We ran PBEsol on Al2GaN3 [I-4m2, #119] and found that its calculated min. direct gap is 3.162 eV. As measured, Al2GaN3 (alloy, P63mc) has a band gap of 4.87 eV (film, optical transmittance and reflectance).
When 2H-copper(I) gallium oxide [P63/mmc, #194] is calculated with HSE06, the calculated min. direct gap is 3.811 eV. Measurements on CuGaO2 (Pna21) find an optical gap of 1.47 eV (at an unstated temperature, by diffuse reflectance, on a powder).
We ran PW91 on rock-salt magnesium monosulfide [Fm-3m, #225] (uniaxial strain ε = +1.5% along [110]) and found that its calculated min. direct gap is 3.668 eV.
We ran MS2 on high-pressure rhombohedral KO3Cl and found that its calculated min. direct gap is 5.613 eV. Measurements on KO3Cl (P21/m) find a band gap of 8.0 eV (reflection and photoemission yield spectra).